Hf2ZrV [Imm2], +1% biaxial strain in the (001) plane | DFT-PBEsol | magnetization M 0.54 μB per atom
layered LiNiO<sub>2</sub>, +3.6% biaxial strain in the (0001) plane | SCAN | magnetization M 0.25 μB per atom
DyYV2O8 [I-4, no. 82], with the lattice vectors of YInV2O8 | r2SCAN0 | magnetization M 0.42 μB per atom
LaNi<sub>2</sub>VO<sub>7</sub> [Pmmn, no. 59] | PBE+U | magnetization M 0.00 μB per atom
CaCu5-type LaNi<sub>5</sub>, -0.8% biaxial strain in the (0001) plane | PW91 | magnetization M 0.23 μB per atom
L10 FePt | PW91 | magnetization M 1.60 μB per atom [measured: net moment 1.7 μB/atom]
CoAuCu [P3m1, no. 156], at 5 GPa | DFT-PBEsol | magnetization M 0.00 μB per atom
TmYAg<sub>2</sub> [Fm-3m, no. 225], -1.5% biaxial strain in the (111) plane | PW91 | magnetization M 0.32 μB per atom
NiFe [C2/m] | DFT-PBEsol | magnetization M 1.62 μB per atom [measured: Fe0.5Ni0.5 (alloy, Fm-3m): saturation moment per atom 1.65 μB (magnetisation)]
AgCo [R-3m, no. 166] | DFT-PBEsol | magnetization M 0.85 μB per atom
GeCrTe<sub>3</sub>, nanosheet, +1.2% biaxial strain in its plane | revPBE | magnetization M 0.60 μB per atom
MnZn [Pm-3m] | DFT (LDA) (remark: not the ground state) | magnetization M 1.39 μB per atom
IrCo2Ni [P3m1] | DFT-PBE | magnetization M 1.07 μB per atom
MnPtNi<sub>2</sub> [R-3m, no. 166] | DFT-r2SCAN (remark: not the ground state) | magnetization M 1.32 μB per atom
La<sub>2</sub>Co<sub>3</sub> [Cmce, no. 64], +1% uniaxial strain along [100] | DFT-r2SCAN | magnetization M 0.65 μB per atom
Ni2MnGa [Fm-3m] | rev-vdW-DF2 | magnetization M 0.98 μB per atom [measured: saturation moment per atom 1 μB (bulk samples)]